Computed values

hexagonal Zr5CuPb3 (P63/mcm), +1% equibiaxial strain in (0001), other strain components zero by DFT-PBE => mean nearest-neighbour distance 2.882 Å, minimum distance from Cu to its nearest neighbors 2.726 Å, distance from copper to the furthest atom in its first coordination sphere 2.978 Å
cubic Cs2HgInBr6 (Fm-3m), under 1.5 GPa by DFT-PBEsol => cell length a 10.97 Å, calculated density 5.342 g/cm3, mean nearest-neighbour distance 2.936 Å, ⟨d_NN⟩ (Hg site, 6-fold coordination) 2.796 Å
rhombohedral InGaNAs (R3m) by DFT-PBE (remark: doubtful: it includes the strain energy of another functional's geometry) => heat of formation 0.22 eV/atom
cubic ScNiBi (F-43m), in the unit cell of ScNiSb by DFT-r2SCAN => largest single-site spin moment (m_max) 0.000 Bohr magnetons
hexagonal Ag6CSe (P-6m2) by AM05 => heat of formation 0.68 eV/atom
orthorhombic ordered Zr0.5Ti0.5O2 (Cmmm), -1.6% (100) biaxial strain by DFT-PBEsol => calculated E_gap 2.16 eV; vs experiment: unstrained Zr0.5Ti0.5O2 (alloy, Pbcn): band gap 3.65 eV (diffuse reflectance at room temperature)
monoclinic PdCu5 (C2/m), -0.8% (010) biaxial strain by PET-OMAD-S (machine-learned potential) => strain-induced change in total energy 1.175 meV/atom, average in-plane normal stress (+ tensile, − compressive) -1.966 GPa
tetragonal ordered Hf0.25Zr0.75O2 (I-42m), under 3 GPa by DFT-PBEsol => calculated E_gap 4.09 eV
orthorhombic Mg6As2BiSb (Aem2) by DFT-PBE => heat of formation -0.43 eV/atom
rhombohedral ordered AgTa0.5Nb0.5O3 (R3) by DFT-r2SCAN => calculated direct gap E_g,dir 2.037 eV
hexagonal CsW3O9 (P6/mmm), under 10 GPa by DFT-PBEsol => mean density of states in a window of roughly ±0.4 eV centred on E_F 0.114 states/eV per atom
monoclinic PtAuSi2 (P21/m) by DFT-PBE => calculated E_gap 0.00 eV
Ti3Te4 (C2/m), -1% biaxial strain in the (001) plane by DFT-PBE => volume 23.9 Å^3/atom
SnGeSi4 (Imm2), -1.5% biaxial strain in the (001) plane by PET-OMat-S (machine-learned potential) (remark: without LO-TO splitting) => highest Γ-point phonon frequency 460 1/cm
orthorhombic AgGaSeS (I212121), -2% (001) biaxial strain by DFT-r2SCAN => cell length a 5.643 Å, b lattice parameter 5.862 Å, c-axis lattice parameter 11.02 Å, calculated density 5.258 g/cm3, mean nearest-neighbour distance 2.379 Å, minimum distance from S to its nearest neighbors 2.297 Å
Ta2Nb3C5 (P-6m2) by DFT-PBE => heat of formation -0.24 eV/atom
monoclinic ordered PbS0.25Se0.5Te0.25 (Pm) by rev-vdW-DF2 => calculated density 7.835 g/cm3, mean nearest-neighbour distance 2.972 Å, cell length a 4.414 Å, b lattice parameter 4.387 Å, c-axis lattice parameter 12.55 Å, cell angle beta (conventional cell) 90.36 degrees
AlGaO3 (R3c) by DFT-PBE => hole effective mass (harmonic mean over directions) 1.553 m_e
monoclinic TiW (P21/m), +1.5% (001) biaxial strain by DFT-PBEsol (remark: without LO-TO splitting) => highest Γ-point phonon frequency 266 1/cm
Nb6InSn (Pm-3) by DFT-PBEsol => cell length a 5.256 Å, calculated density 9.043 g/cm3, mean nearest-neighbour distance 2.683 Å
TiHfS2Se2 (P3m1) by optB88-vdW => calculated E_gap 0.00 eV
Tl (Fm-3m), +1.5% shear strain between [001] and [110] by DFT-PBEsol => mean density of states in a window of roughly ±0.2 eV centred on E_F 0.526 states/eV per atom, ⟨v_F⟩ 11.82 10⁵ m/s, strain-induced change in total energy 0.311 meV/atom, tangential stress 0.133 GPa
monoclinic ordered Mg0.125Zn0.875O (Pm), under uniaxial strain of -1.6% in the [010] direction by DFT (LDA) => CBM effective mass 0.18 m_e
Hf3SnO8 (Cmmm) by DFT-PBEsol (remark: doubtful) => hole effective mass (harmonic mean over directions) 0.849 m_e